Sr16Mn8O29 (P1, No. 1) by r2SCAN+U => volume per atom 13.8 Å^3/atom
Rb2AgCaCl5 (Cmc2_1, No. 36) by r2SCAN+rVV10 => volume per atom 28.0 Å^3/atom
Sr3PtAu3 (C2/m) by DFT-r2SCAN => volume per atom 27.5 Å^3/atom
Mg2PtNpO8 (Cmmm, No. 65) by DFT-r2SCAN => volume per atom 11.6 Å^3/atom
LaSn2 (Cmcm, No. 63) by DFT-r2SCAN => volume per atom 30.3 Å^3/atom
AlBS3 (Cmc2_1, No. 36) by r2SCAN+rVV10 => volume per atom 16.7 Å^3/atom
CaAu10Sn (Pmmm, No. 47) by DFT-r2SCAN => volume per atom 20.6 Å^3/atom
CsAuCl3 (Pm-3m, No. 221) by r2SCAN+rVV10 => volume per atom 26.6 Å^3/atom; vs measured: CsAuCl3 (Fm-3m): volume 28.61 Å³/atom (diffraction)
Y2AuS (Cmcm, No. 63) by DFT-r2SCAN => volume per atom 22.8 Å^3/atom
Mg4Pt2Ag3 (C2/m, No. 12) by DFT-r2SCAN => volume per atom 16.8 Å^3/atom
NiAuBi4 (C2/c, No. 15) by r2SCAN+rVV10 => volume per atom 25.3 Å^3/atom
Y4PdIn (F-43m, No. 216) by DFT-r2SCAN => volume per atom 27.3 Å^3/atom